First-principles data

r²SCAN predicts that In2S3 (R-3c) has a ρ of 4.850 g cm⁻³, a mean distance to the closest neighbouring atom of 2.568 Å, an a-axis lattice constant of 6.602 Å, a cell length c of 17.73 Å and an average In-site bond length (6 nearest neighbors) of 2.640 Å. In the lab, it shows a = 6.561, c = 17.57 Å (diffraction). In the lab, In2S3 (β, I41/amd) shows a density of 4.63 g/cm³ (300 K).
GGA-PBEsol gives tetragonal Hf$_{2}$FeCo (No. 123) a DOS within ~0.2 eV of E$_{F}$ of 0.731 states/eV per atom, an average Fermi velocity of 3.430 10⁵ m/s, a spin polarisation near the Fermi level of 28.39 %, a highest spin magnetic moment among all atomic sites of 0.542 μ_B, a magnetocrystalline anisotropy per atom (positive favours an easy axis over an easy plane) of 0.011 meV per atom and a uniaxial magnetocrystalline anisotropy constant K$_{u}$ (positive for easy axis) of 0.115 MJ/m³.
r²SCAN predicts that cubic platinum(II) oxide (PtO) (No. 225) has a ρ of 14.57 g cm⁻³, a mean distance to the closest neighbouring atom of 2.291 Å, an a-axis lattice constant of 4.582 Å and a smallest separation between any platinum atom and another atom of 2.291 Å. Measurements on PtO (tetragonal, P42/mmc) find a density of 14.1 g/cm³ (298 K).
rVV10 gives cubic C$_{4}$H$_{6}$AuF$_{6}$N$_{2}$P (No. 205) (+1% uniaxial strain along [110]) a stress along the uniaxial loading direction (positive for tension) of 0.228 GPa.
r2SCAN+D3(BJ) predicts that orthorhombic HfO$_{3}$ (No. 63) (+1% biaxial strain in the (010) plane) has a photon energy at which the absorption coefficient reaches 10 μm⁻¹ of 6.344 eV, a reflectance at 589 nm of 11.34 %, a RI at 589 nm of 2.015, an optical constant k at λ = 589 nm of 0.000 and a RI at 193 nm of 2.692.
r2SCAN+D3(BJ) predicts that triclinic C$_{14}$H$_{16}$N$_{2}$S$_{6}$ (No. 2) (at 4 GPa) (remark: doubtful) has a hole effective mass (harmonic mean over directions) of 1.258 mₑ.
r²SCAN predicts that rhombohedral PtCo$_{3}$Ga$_{4}$ (No. 146) (spins alternating (0001) planes) has a ρ of 10.24 g cm⁻³ and a mean distance to the closest neighbouring atom of 2.422 Å.
HSE predicts that monoclinic ordered TlBr$_{0.8}$I$_{0.2}$ (No. 12) (+3% biaxial strain in the (001) plane) has a theoretical direct gap E$_{g}$,dir of 2.903 eV.
r²SCAN gives tetragonal dihafnium silicide (Hf$_{2}$Si) (No. 140) (-1.5% uniaxial strain along [100]) a DOS within ~0.2 eV of E$_{F}$ of 0.364 states/eV per atom, an E$_{strain}$ of 3.231 meV per atom and a stress along the uniaxial loading direction (positive for tension) of -3.658 GPa.
HSE predicts that tetragonal ordered NaBr$_{0.5}$I$_{0.5}$ (No. 123) has a theoretical band gap of 4.88 eV.
PET-MAD-S 1.6 (machine-learned potential) predicts that trigonal CaVAsO$_{6}$ (No. 149) (remark: without LO-TO splitting) has a maximum zone-center phonon frequency (no LO-TO splitting) of 727 cm⁻¹.
r²SCAN gives trigonal NiAuAgIn$_{2}$ (No. 156) (-1% uniaxial strain along [11-20]) an a-axis lattice constant of 4.476 Å, a cell length c of 5.530 Å, a ρ of 10.36 g cm⁻³, a mean distance to the closest neighbouring atom of 2.683 Å, a shortest Ni–neighbor distance in the first coordination shell of 2.611 Å and a longest Ni–X distance (X = first-shell neighbor) of 3.148 Å.
r²SCAN predicts that Nb2PtCo3 (R-3m) (+2% uniaxial strain along [1-100]) has a DOS within ~0.2 eV of E$_{F}$ of 1.420 states/eV per atom, an E$_{strain}$ of 5.119 meV per atom and a stress along the uniaxial loading direction (positive for tension) of 6.046 GPa.
SCAN+rVV10 gives trigonal VPt$_{4}$Si$_{5}$ (No. 156) a formation energy of -0.67 eV per atom.
rVV10 predicts that triclinic C$_{18}$H$_{10}$Te$_{4}$ (No. 2) (at 4.5 GPa) (remark: without LO-TO splitting) has a maximum zone-center phonon frequency (no LO-TO splitting) of 3187 cm⁻¹.
LDA (VWN) predicts that hexagonal MgSc$_{2}$N (No. 194) has a DOS within ~0.2 eV of E$_{F}$ of 1.019 states/eV per atom.
PBE0 predicts that cubic antiperovskite Ca$_{3}$SnO (+1.5% biaxial strain in the (110) plane) has a theoretical direct gap E$_{g}$,dir of 1.072 eV.
GGA-PBEsol gives Nb5Sn3C (P63/mcm) a mean atomic volume of 17.2 Å3/atom.
EV93 predicts that RuCu5Al (R3m) has a theoretical band gap of 0.00 eV.
GGA-PBEsol predicts that orthorhombic Li$_{3}$NbS$_{2}$Se$_{2}$ (No. 35) (-1.6% biaxial strain in the (100) plane) (remark: doubtful) has an average electron effective mass of 1.66 mₑ.
HSE predicts that tetragonal Sr$_{3}$HfZrO$_{7}$ (No. 107) has a theoretical direct gap E$_{g}$,dir of 5.098 eV.
vdW-DF-cx predicts that monoclinic C$_{6}$H$_{5}$N$_{3}$OS (No. 4) (at 6 GPa) has a theoretical direct gap E$_{g}$,dir of 2.393 eV.
HSE predicts that rhombohedral ordered In$_{0.25}$Al$_{0.75}$As$_{0.25}$Sb$_{0.75}$ (No. 160) has a theoretical direct gap E$_{g}$,dir of 1.032 eV.
HSE gives rhombohedral ordered Ga$_{0.2}$Al$_{0.8}$P$_{0.8}$As$_{0.2}$ (No. 160) a mean atomic volume of 20.9 Å3/atom.